Formula  Case  Theory  Average volume per atom [Å3/atom]  experiment
NiAs-type IrSn  +1.5% biaxial strain in the (11-20) plane  DFT (r2SCAN)  19.7  unstrained IrSn (P63/mmc): volume = 19.05 Å³/atom (diffraction)